DFT results

Crystal  Space group  Case  Functional  Remark  Result  measured
Al2Ba3Si2  Immm, no. 71  (100) slab, 6.4 Å thick film  PBEsol  -  work function 2.67 eV  -
YMn6Sn6  P6/mmm  -  revPBE  -  near-Fermi-level density of states (DOS, window half-width ≈ 0.4 eV) 0.579 states/eV per atom; spin polarization around the Fermi energy -17.88 %; maximum site-projected spin moment 2.402 Bohr magnetons  ordered moment 2.15 μB (for Mn, roughly, at 2 K, by neutron diffraction)
Al2PAs  P3m1  -  r2SCAN  -  lattice parameter a 3.945 Å; cell parameter along the c axis 19.31 Å  -
TiSiO4  Cmmm  (100) surface, 9.5 Å film  MACE-MPA-0 (machine-learned potential)  -  E_surf 0.71 J m-2  -
ordered Hf0.5Zr0.5O2  P-4m2, no. 115  N substitutional on O (NO) (next to 2 Hf), biaxial ε_∥ = -1% on (001), 25% N  PW91  doubtful: the moment doesn't fit the electron count, so bands are partly filled on this k-mesh  net spin magnetic moment per cell 0.685 Bohr magnetons; maximum site-projected spin moment 0.465 Bohr magnetons  -
BiLaOSe2  P4/nmm, no. 129  (100) slab, 8.2 Å thick film  PBE+D3  doubtful: it includes the strain energy of another functional's geometry  E_surf 0.64 J m-2  -
BiSbSe2Te  R3m, no. 160  two-dimensional structure, 3 monolayers  PBE+D3(BJ)  -  cleaving energy 0.44 J m-2  -
ordered AgIn0.5Ga0.5Se2  I-4, no. 82  (100) slab, 15.0 Å thick film  PBE+D3  -  computed energy band gap 0.38 eV  bulk AgIn0.5Ga0.5Se2 (alloy, I-42d): band gap 1.4 eV (optical transmission edge)
CaTe  -  (110)-cut slab, ~9 Å thick, outermost Ca replaced by Zn  PBE  -  EA 5.47 eV  -
ordered Ge0.5Sn2.5N4  Pm, no. 6  -  r2SCAN  doubtful: it includes the strain energy of another functional's geometry  formation enthalpy 0.19 eV/atom  -
InPN2O  Cm, no. 8  -  PBEsol  -  mean interatomic distance between indium and its 4 nearest neighbouring atoms 2.082 Å  -
rock-salt CdO  -  -  PBE+D3  -  bulk modulus 124 GPa  bulk modulus 140 GPa